Computed values

Crystal & Symmetry & Case & Theory & Mean atomic volume [Å^3/atom] & lab value \\
\hline
hexagonal titanium diboride & - & uniaxially strained by -1.2% along [1-100] & r2SCAN & 8 & unstrained TiB2 (P6/mmm): volume 8.55 Å³/atom (diffraction) \\
ZrVC2 & P4/mmm & - & r2SCAN & 11 & - \\
wurtzite AlN & P63mc & at 1.5 GPa & optB88-vdW & 11 & AlN (P63mc) at ambient pressure: volume 10.43 Å³/atom (diffraction) \\
sodium nitrite & Imm2, #44 & under biaxial strain of +1% in the (010) plane & r2SCAN & 13 & unstrained NaNO2 (Imm2): volume 13.00 Å³/atom (30 K, diffraction) \\
LiC & Immm & +0.8% biaxial strain in the (001) plane & WC & 12 & unstrained LiC (Immm): volume 11.99 Å³/atom (diffraction) \\
rock-salt barium monotelluride & - & 1 GPa & PBEsol & 41 & BaTe (Fm-3m) at ambient pressure: volume 42.62 Å³/atom (diffraction) \\
NiAgRu2 & P4/mmm & - & PBEsol & 13 & - \\
NaInSe2 & R-3m, #166 & 1 GPa & LDA & 23 & NaInSe2 (R-3m) at ambient pressure: volume 23.79 Å³/atom (diffraction) \\
HP3-silicon(IV) sulfide & - & - & PET-OMat-S (machine-learned potential) & 23 & volume 21.34 Å³/atom (diffraction) \\
half-Heusler TiIrSb & - & - & optB88-vdW & 20 & - \\
BaSr2Hg3 & P-3m1, #164 & - & PBEsol & 32 & - \\
rock-salt strontium monosulfide & Fm-3m, #225 & - & LAK & 28 & volume 27.26 Å³/atom (diffraction) \\